crystal; space group; method; result; expt.
Se4TeTl2; C2/m; r²SCAN+rVV10; "density 6.94 g/cm³; cohesive energy 2.80 eV/atom"; -
FeO(OH)·H2O; P21; r²SCAN+U+rVV10; formation energy -1.3 eV/atom; Fe(OH)3 (phase not stated): formation enthalpy = -823 kJ/mol (298.15 K)
FeO6OsPb2; R3; r²SCAN+rVV10; volume 12 Å³/atom; -
Cl3O3S2; C2; r²SCAN+D4; density 2.07 g/cm³; -
AsRhTi; F-43m; r²SCAN; magnetic moment 0.0 μB/atom; -
CoO3V; C2/m; r²SCAN+U; "density 4.01 g/cm³; energy above competing phases 51 meV/atom"; -
CGd3Pb; Pm-3m; r²SCAN; bulk modulus 78 GPa; -
RbAgCl3; I4/mmm; HSEsol; theoretical band gap 0.0 eV; -
KLaS2; P-3m1; HSE06; theoretical band gap 3.5 eV; KLaS2 (R-3m): band gap = 3.82 eV (doped, band edge in photoluminescence excitation)
Ga2ThZn; Cmcm; r²SCAN; magnetic moment 0.0 μB/atom; -
CuLiO4Sb; Imma; r²SCAN; theoretical band gap 1.4 eV; -
Br4CaPb; C2/m; r²SCAN+rVV10; volume 34 Å³/atom; -
Ir4Mn5Pd; P4/mmm; GGA-PBE; formation energy -0.3 eV/atom; -
EuGeHgSe4; Ama2; r²SCAN+rVV10; formation energy -0.9 eV/atom; -
LaHTe; P63/mmc; HSEsol; magnetic moment 0.0 μB/atom; -
FeLa2NiO6; Pmma; r²SCAN+U; formation energy -2.6 eV/atom; -